Crystal, Space group, Case, Method, Remark, Result, measured
In3AlO6, R-3, -, HSE, -, "complexity factor of the electrons in HSE06 1; electron mass in HSE06, in the lightest direction 0.26 mₑ; electron mass in HSE06, in the heaviest direction 0.28 mₑ; assured complexity factor of the electrons in HSE06 1; assured density-of-states mass of the electrons in HSE06 0.26 mₑ; least vertical distance from the electrons' band to the next, near its edge, in HSE06, up to 5 eV 3.81 eV", -
tetradymite (Bi₁₄Te₁₃S₈), -, point defect Nb_Bi, the study of a defect in HSE06 (with r2SCAN+rVV10's lattice and size correction), -, "defect's deepest level by HSE06, from the nearer band edge 0.23 eV", -
Gd3Sc2Al3O12, Ia-3d, -, "r2SCAN (on a learned potential's structures, which DFT didn't relax again where its forces were small, with any size correction from that potential's own relaxations)", -, migration barrier for interstitial H along the easiest path 0.577 eV, -
orthorhombic strontium calcium lutetium oxide (Sr₁₁CaLu₂₄O₄₈), #44, -, HSE, -, calculated band gap with spin-orbit coupling 4.69 eV, -
monoclinic HgCuAgSiSe₄, #7, -, HSE, -, calculated band gap 1.0 eV, -
tetragonal Fe-Co-Al compound FeCo₅Al₄, #123, -, r²SCAN, -, volume 11 Å³ per atom, -
BaSrZnWO6, F-43m, (110) surface, the study of adsorption in HSE06 (starting from r2SCAN's structures), -, adsorption energy of OH by HSE06 0.78 eV, -
Cd2SnAs4, Pnma, -, r²SCAN, -, magnetic moment 0.0 μB per atom, -
tetragonal Al₂SbP, #122, -, HSEsol, -, calculated least direct gap 1.71 eV; calculated band gap with spin-orbit coupling 1.61 eV; density 3.56 g/cm³; energy above competing phases 34 meV/atom, -
tetragonal barium niobium oxide (Ba₂NbO₄), #139, (001) face, RPBE, -, adsorption energy of C by RPBE 4.61 eV, -
hexagonal indium tantalum sulfide (InTaS₂), #187, -, GGA-PBEsol, -, shear modulus 31 GPa; Young's modulus 81 GPa, -
triclinic gallium ruthenium tantalum fluoride (Ga₈RuTa₇F₄₈), #1, -, HSE, -, calculated band gap 1.6 eV, -
orthorhombic barium gadolinium nickel oxide (BaGd₂NiO₅), #71, -, HSE, -, volume 14 Å³ per atom, volume = 14.07 Å³/atom (diffraction)
Mn₂Ho₂O₇ pyrochlore, -, -, r²SCAN, -, volume 11 Å³ per atom, -
hexagonal Ce-Ni-Zn compound CeNiZn₄, #187, -, r²SCAN, -, shear modulus 47 GPa; Young's modulus 121 GPa, -
cubic Sc-Bi compound Sc₄Bi₃(110), #220, -, r²SCAN, -, surface energy 0.9 J/m², -
tetragonal tungsten aluminum silicide (W₂AlSi₃), #99, (101) face, r²SCAN, -, surface energy 2.5 J/m², -
Li2PrGe2, I4/mmm, (112) surface, r²SCAN, -, work function 3.7 eV, -
orthorhombic VBaSi₂O₇, #63, -, r2SCAN+U, -, magnetic moment 0.0 μB per atom, -
CuPt-ordered AlGaAs₂, -, -, r²SCAN, -, electronic permittivity by r2SCAN 9.78, -
Ta2Pd3S8, Pbam, -, r2SCAN+rVV10, -, formation energy -0.8 eV per atom, -
anti-post-perovskite V₃PN, -, -, r²SCAN, -, formation energy -1.1 eV per atom, -
cubic NbHfSrNaO₆, #216, -, r²SCAN, -, bulk modulus 185 GPa, -
Al2TeS2, I41md, -, HSE, -, calculated least direct gap 3.68 eV; calculated band gap with spin-orbit coupling 3.46 eV, -
hexagonal La-Cu-In compound LaCuIn(213̄1), #189, -, r²SCAN, -, surface energy 1.1 J/m², -
tetragonal Nb-Rh compound Nb₈Rh(110), #139, -, r²SCAN, -, surface energy 2.2 J/m², -
Ni13Ga3Ge6, P3121, -, r²SCAN, -, density 8.87 g/cm³; energy above competing phases 4 meV/atom; cohesive energy 4.50 eV/atom; states at Fermi level 0.42 per eV per atom, "density = 8.74 g/cm³ (X-ray density, X-ray diffraction)"
orthorhombic Ca-Hg-Cd compound CaHgCd₂, #63, -, RPBE, +0.40 eV and +0.24 eV on other faces, adsorption energy of H by RPBE 0.11 eV, -
cubic bismuth palladium sulfide (BiPdS), #198, (100) face, r²SCAN, -, work function 4.6 eV, -
TmPd5Si, P4/mmm, -, r²SCAN, -, volume 16 Å³ per atom, -
orthorhombic ZnCd₂Te₂Se, #36, -, r2SCAN+rVV10, -, density 5.74 g/cm³; energy above competing phases 30 meV/atom; cohesive energy 2.60 eV/atom, -
Nd4Ga2O9, P21/c, -, HSE, 4f levels left out, calculated band gap 5.2 eV, -